HSE06 run on orthorhombic ordered InP0.5As0.25Sb0.25 in Pmm2 (remark: doubtful: the step to a band edge, which was taken from another method's bands, may not hold here) finished: calculated widest band gap in the vicinity of the Fermi level = 0.311 eV, calculated energy separation between the highest filled and lowest empty states = 0.311 eV
revPBE+D3(BJ) run on tetragonal ordered Mg0.2Zn0.8O in I-4m2, Al-for-Zn substitution (AlZn) (site 2 of 2), 25% Al substitution finished: calculated widest band gap in the vicinity of the Fermi level = 0.699 eV, calculated energy separation between the highest filled and lowest empty states = 0.000 eV [measured: Mg0.2Zn0.8O (wurtzite, P63mc): band gap 3.58 eV (film, 300 K, UV-Vis transmittance and reflectance)]
PBE run on rhombohedral GaP (gallium monophosphide) in R-3m, neutral vacancy on the Ga sublattice (VGa), 28-atom simulation cell finished: calculated widest band gap in the vicinity of the Fermi level = 0.312 eV, calculated energy separation between the highest filled and lowest empty states = 0.000 eV [measured: undoped GaP (cubic, F-43m): band gap 2.26 eV (300 K)]
PBEsol run on trigonal ordered Cd0.5Zn0.5Se in P3m1, Cl-for-Se substitution (ClSe) (next to 1 Cd and 3 Zn), 12.5% Cl substitution finished: calculated widest band gap in the vicinity of the Fermi level = 0.500 eV, calculated energy separation between the highest filled and lowest empty states = 0.000 eV [measured: undoped Cd0.5Zn0.5Se (alloy, F-43m): band gap 2.1 eV (experimental value quoted from Adachi's 2009 compilation)]